Computed values

B3LYP+D3(BJ)-ATM run on ceria (CeO2) (Fm-3m) finished: theoretical bandgap = 3.94 eV; vs lab value: band gap = 3.2 eV (fluorite, single crystal, UV-visible absorption)
DFT (PBEsol) run on ilmenite-type LiNbO3, -2.4% biaxial strain in the (0001) plane finished: cell parameter a = 5.070 Å, length of lattice vector c = 14.31 Å, density = 4.624 g/cm^3, average nearest-neighbor distance ⟨dNN⟩ = 1.914 Å, minimum first-shell distance around O = 1.873 Å, longest O–neighbour distance in the first coordination sphere = 2.203 Å; vs lab value: unstrained LiNbO3 (R-3): a = 5.212, c = 14.356 Å (powder, Powder X-ray Rietveld refinement); unstrained LiNbO3 (trigonal, R3c): density = 4.64 g/cm³ (X-ray density)
DFT (PBEsol) run on NbWS2Se2, ultrathin sheet, -0.5% uniaxial strain along a shortest lattice vector finished: in-plane transverse strain = 0.130 %
DFT (PBE) run on ScBiFe2O6 (No. 146), +4.5% biaxial strain in the (0001) plane (remark: doubtful: the run may have ended in a false, metastable or unconverged electronic or spin state) finished: DOS within ~0.2 eV of EF = 0.322 states/eV per atom, spin polarization near the Fermi level = -21.27 %, maximum local spin moment = 3.964 μ_B
rigid-ion Morse (force field) run on Sn2SiGeO8 (No. 71) (remark: without LO-TO splitting) finished: highest-frequency Γ mode without LO–TO splitting = 940 cm⁻¹
DFT (PBE) run on Ni3Cu4 (No. 12) (remark: doubtful) finished: DOS within ~0.2 eV of EF = 0.828 states/eV per atom, spin polarization near the Fermi level = -22.84 %
r2SCAN meta-GGA run on C15 CaPd2 (No. 227) finished: volume per atom = 18.9 Å3/atom
MACE-MPA-0 (machine-learned potential) run on Li8HfO6 (No. 148), +1% uniaxial strain along [0001] finished: volume per atom = 9.2 Å3/atom
HSE06@PBE run on InGaS2 (No. 160) finished: theoretical bandgap = 1.65 eV
GW (G0W0 from PBEsol) run on BaSrTi2O6 (No. 160) finished: theoretical smallest valence-to-conduction band gap at the same k-point = 3.712 eV; vs lab value: BaSrTi2O6 (alloy, Pm-3m): smallest direct gap = 3.96 eV (film, optical transmittance)
DFT (PBEsol) run on SiO2 (No. 141), +3% biaxial strain in the (100) plane finished: static εr = 10.3; vs lab value: unstrained SiO2 (amorphous, vitreous silica): static permittivity = 3.8 (293 K)
PET-OMAD-S+D3(BJ) (machine-learned potential) run on SnPtS2Se2 (Pm), +3% biaxial strain in the (001) plane finished: volume per atom = 19.9 Å3/atom